DFT results

When HfCu2Ba2SeS4 (C2/m, no. 12) is calculated with HSE06 hybrid DFT, the theoretical VBM–CBM gap is 0.88 eV.
We ran WC on Ga4HgSb4S (R3m, no. 160) (fixed HgIn4Sb4S cell) and found that its theoretical VBM–CBM gap is 0.00 eV.
When Zn3Mg3S2Te2Se2 (Cm, no. 8) is calculated with vdW-DF2, the theoretical VBM–CBM gap is 0.70 eV.
When InTa4GeN2 (P-6m2, no. 187) (fixed V4InGeN2 cell) is calculated with TPSS, the theoretical VBM–CBM gap is 0.00 eV.
When InHF2 (C2/m, no. 12) is calculated with N12, the theoretical VBM–CBM gap is 2.86 eV.
When ZnLa3N3 (P4/mmm, no. 123) is calculated with BEEF-vdW, the theoretical VBM–CBM gap is 0.00 eV.
When NiCu3Mg2 (P-3m1) (on the lattice of NiCu3Al2) is calculated with OFR2, the theoretical VBM–CBM gap is 0.00 eV.
We ran r2SCAN meta-GGA on Mg2Si (Fm-3m, no. 225) and found that its theoretical VBM–CBM gap is 0.45 eV. In the lab, it shows a band gap of 0.78 eV (optical indirect gap).